* Cs2NaAuF6 (P4/mmm): r2SCAN+rVV10 volume 17.8 Å³ per atom
* RbReO4 (I41/a): r2SCAN+rVV10 volume 18.1 Å³ per atom
* Na2BaSnS4 (Fddd, no. 70): PBE volume 27.3 Å³ per atom
* orthorhombic perovskite TmScO3: PBE volume 12.2 Å³ per atom
* Ni2Hf2Ta3O13 (Pm, no. 6): PBE volume 14.0 Å³ per atom
* SrZnOSe (P63mc): r2SCAN volume 20.7 Å³ per atom
* K4CaMo2S6 (C2): r2SCAN volume 26.9 Å³ per atom
* CaCl2-type CaBr2: r2SCAN+rVV10 volume 32.1 Å³ per atom; vs observed: volume = 32.74 Å³/atom (diffraction)